{"formula": "Sb2SSeTe", "case": "two-dimensional (2D) nanosheet", "xc": "r2SCAN+D3(BJ)", "calculated min. direct gap [eV]": 1.215}
{"formula": "Sb2Te3", "case": "two-dimensional (2D) nanosheet", "xc": "HSE06@PBE", "calculated min. direct gap [eV]": 1.159}
{"formula": "InScN2", "sg": "P3m1, no. 156", "case": "uniaxial [1-100] strain of -2%", "xc": "GW (G₀W₀@LDA)", "calculated min. direct gap [eV]": 2.252}
{"formula": "zinc-blende SiGe", "xc": "hybrid DFT (HSE06)", "calculated min. direct gap [eV]": 2.278}
{"formula": "trigonal Se", "sg": "P3221", "case": "-0.8% biaxial strain in the (10-10) plane", "expt.": "unstrained Se (P3221): smallest direct gap = 1.95 eV (at an unstated temperature)", "xc": "r2SCAN+D4", "calculated min. direct gap [eV]": 1.429}
{"formula": "InS", "case": "sheet, +3% biaxial strain in its plane", "xc": "PBEsol+D3", "calculated min. direct gap [eV]": 1.597}
{"formula": "Ga5P2As2Sb", "sg": "I-4m2, no. 119", "xc": "r2SCAN+rVV10", "calculated min. direct gap [eV]": 0.858}
{"formula": "α-AlPO4", "case": "(11-20) in-plane biaxial strain of -1.6%", "xc": "GLLB-SC", "calculated min. direct gap [eV]": 10.12}